DFT-r2SCAN gives ThPt$_{6}$B$_{2}$ [P-6m2] an average volume per atom of 16.8 Å³/atom.
HSE06+D3 gives TlCuI$_{2}$ [I-4m2] an average volume per atom of 30.9 Å³/atom.
r2SCAN+rVV10 predicts that LiAlSnSe$_{4}$ [I-4] has an average volume per atom of 26.0 Å³/atom.
DFT-r2SCAN gives TiAsSeS [P-3m1] an average volume per atom of 22.9 Å³/atom.
DFT-r2SCAN gives TaRhGe [Pnma] an average volume per atom of 15.2 Å³/atom.
DFT-PBEsol gives PrNiGe [P4/nmm] an average volume per atom of 19.6 Å³/atom.
r2SCAN+D4 predicts that SiNF [R-3m] has an average volume per atom of 11.4 Å³/atom.
DFT-r2SCAN predicts that Pr6Pd13Cd4 [Im-3m] has an average volume per atom of 20.7 Å³/atom.
DFT-r2SCAN gives ScPtB$_{4}$ [Cmmm] an average volume per atom of 9.8 Å³/atom.
DFT-r2SCAN predicts that KPb$_{2}$F$_{5}$ [Imm2] has an average volume per atom of 19.8 Å³/atom.
DFT-r2SCAN predicts that NpO$_{3}$ [C2/c] has an average volume per atom of 17.6 Å³/atom.
DFT-r2SCAN gives Hf$_{2}$Cu$_{2}$In [P4/mbm] an average volume per atom of 17.5 Å³/atom.
r2SCAN+rVV10 predicts that gamma-ZrH [P42/mmc] has an average volume per atom of 13.0 Å³/atom. In experiments on ZrH (P42/mmc), the volume is 13.01 Å³/atom (diffraction).
DFT-r2SCAN gives Na$_{3}$BaLaO$_{4}$ [P2$_{1}$/m] an average volume per atom of 17.2 Å³/atom.
DFT-PBE predicts that CaAu [P2$_{1}$/m] has an average volume per atom of 25.7 Å³/atom.
DFT-r2SCAN gives Cs$_{2}$LiVO$_{4}$ [Cmc2$_{1}$] an average volume per atom of 18.9 Å³/atom. Measurements on it find a volume of 19.02 Å³/atom (diffraction).
DFT-r2SCAN gives NbGeAs [P4/nmm] an average volume per atom of 17.0 Å³/atom.
DFT-r2SCAN predicts that Nd$_{2}$MgTiO$_{6}$ [P2$_{1}$/m] has an average volume per atom of 12.0 Å³/atom.
DFT-r2SCAN gives ZnBeS2 [Pmc21] an average volume per atom of 17.0 Å³/atom.
r2SCAN+rVV10 predicts that PaN2 [Fm-3m] has an average volume per atom of 13.2 Å³/atom.
DFT-PBE predicts that La3Ni4 [R-3m] has an average volume per atom of 23.5 Å³/atom.
r2SCAN+rVV10 predicts that YCuSe2 [P2/m] has an average volume per atom of 22.7 Å³/atom.
DFT-r2SCAN gives CaSiF6 [R-3] an average volume per atom of 13.5 Å³/atom.
DFT-r2SCAN predicts that RaBa$_{3}$Cu$_{2}$Si$_{2}$ [Pmmn] (NSP calculation) has an average volume per atom of 31.4 Å³/atom.